vacancy-ordered double perovskite Rb2SnCl6 (Fm-3m), -1.5% uniaxial strain along [110] by HSE -> calculated band gap 3.80 eV [measured: unstrained Rb2SnCl6 (Fm-3m): optical gap = 4.42 eV (powder, diffuse reflectance)]
α-Sr3P2O8 (R-3m), +0.8% biaxial strain in the (0001) plane by PBE0@PBE -> calculated band gap 8.49 eV
GaAlN2 (Pmn21), -2.4% uniaxial strain along [100] by GGA-PBE -> electron band mass 0.25 m₀
K5Sr2Bi3 (I4/mmm, tetragonal), on the lattice of K5Sr2Sb3 by PBE+D3(BJ) (remark: doubtful: the gap is so narrow that the bands may be crossed or inverted) -> calculated minimum direct band gap 0.092 eV
wurtzite indium antimonide (P6_3mc, hexagonal) by GGA-PBE -> volume per atom 36.4 Å³ per atom [measured: InSb (F-43m): volume = 33.98 Å³/atom (diffraction)]
AuAgCd2 (Fm-3m, cubic) by GGA-PBEsol -> volume per atom 18.2 Å³ per atom [measured: volume = 18.35 Å³/atom (diffraction)]
L12 La3In (Pm-3m, cubic), +2% biaxial strain in the (110) plane by RPBE -> electronic DOS in a window of about ±0.2 eV centered on the Fermi energy 1.545 states/eV per atom, strain-induced change in total energy 4.836 meV atom⁻¹, mean in-plane normal stress in the tension-positive convention 1.198 GPa
In3BN4 (Pm, monoclinic) by PET-OMAD-S (machine-learned potential) -> formation energy from the elements -0.01 eV per atom
SVO4F (Pnma, orthorhombic) by PBE+U -> maximum local spin moment 1.900 Bohr magnetons
AlB3P4 (Imm2, orthorhombic) by r²SCAN (remark: doubtful) -> m_h* (harmonic average over directions) 0.448 m₀
Mg5S3Se2 (R3m) by MACE-MPA-0 (machine-learned potential) -> volume per atom 24.8 Å³ per atom
yttrium tantalate (P-4m2, tetragonal) by AM05 -> volume per atom 11.3 Å³ per atom [measured: YTaO4 (P2/c): volume = 12.25 Å³/atom (diffraction)]
NbWC2 (Pmm2) by GGA-PBEsol (remark: doubtful: it includes the strain energy of another functional's geometry) -> formation energy from the elements -0.20 eV per atom
PbZnTe2, sheet, -0.5% biaxial strain in its plane by PBE0@PBE -> calculated minimum direct band gap 2.652 eV
AgCu11Al4 (P-4m2, tetragonal), +1.5% biaxial strain in the (001) plane, other dimensions held by GGA-PBE -> ⟨d_NN⟩ 2.640 angstrom, shortest bond length from Cu to its first coordination sphere 2.634 angstrom, largest Cu–ligand distance in the first coordination shell 2.779 angstrom
CaMoO3 (Cmcm, orthorhombic) by PET-OMat-S (machine-learned potential) (remark: doubtful: it relaxed to a cell whose proportions differ from the given one's by over 8%) -> volume per atom 12.2 Å³ per atom [measured: CaMoO3 (Pnma): volume = 11.84 Å³/atom (diffraction)]
LaAs3O8 (Cm, monoclinic) by HSE06@PBE -> calculated minimum direct band gap 4.093 eV
AgInBi2 (Immm, orthorhombic), +1% biaxial strain in the (001) plane by GGA-PBE -> lattice parameter a 3.576 angstrom, lattice constant b 4.725 angstrom, unit-cell parameter c 13.68 angstrom, density ρ 9.206 g cm⁻³, ⟨d_NN⟩ 3.023 angstrom, shortest bond length from Bi to its first coordination sphere 3.083 angstrom
ReSSe (P-3m1) by PBE+D3(BJ) -> volume per atom 17.9 Å³ per atom
IrCuAl4 (P4/mmm, tetragonal) by WC -> electronic DOS in a window of about ±0.2 eV centered on the Fermi energy 0.414 states/eV per atom
Y2Al2GeSi (C2/m, monoclinic), -1.5% biaxial strain in the (100) plane by PET-OMAD-S (machine-learned potential) -> strain-induced change in total energy 5.680 meV atom⁻¹, mean in-plane normal stress in the tension-positive convention -3.275 GPa
MnFe5Sn2Ge2 (Cm, monoclinic), +3% uniaxial strain along [100] by GGA-PBE -> magnetic moment 1.12 Bohr magnetons per atom
Dy5V3C (Cmcm, orthorhombic) by GGA-PBE -> volume per atom 23.6 Å³ per atom
hexagonal gadolinia by GGA-PBEsol -> volume per atom 13.9 Å³ per atom [measured: Gd2O3 (Ia-3): volume = 15.70 Å³/atom (diffraction)]
TaNbP2 (Imm2, orthorhombic), Imm2 order with 33% unlike pairs by SevenNet-0 (machine-learned potential) -> volume per atom 16.1 Å³ per atom
Cs2KVF6 (R-3m) by PBE+U -> volume per atom 19.7 Å³ per atom [measured: Cs2KVF6 (Fm-3m): volume = 18.51 Å³/atom (diffraction)]
InAg3O2 (R-3m, rhombohedral) by SevenNet-0 (machine-learned potential) (remark: without LO-TO splitting) -> highest optical phonon frequency at Γ 453 1/cm
TiP2S6 (Fdd2) by GGA-PBEsol -> formation energy from the elements -0.61 eV per atom
Al2InGa3As6 (P31m, trigonal), +0.8% biaxial strain in the (0001) plane by GFN1-xTB (tight binding) -> strain-induced change in total energy 1.214 meV atom⁻¹, mean in-plane normal stress in the tension-positive convention 0.972 GPa
Cu2NI (C2) by PET-OMAD-S (machine-learned potential) -> volume per atom 19.3 Å³ per atom
Ga6N5As (R32, rhombohedral) by rVV10 -> calculated band gap 0.00 eV
Ga4SbN3 (P-43m, cubic) by LDA -> volume per atom 14.6 Å³ per atom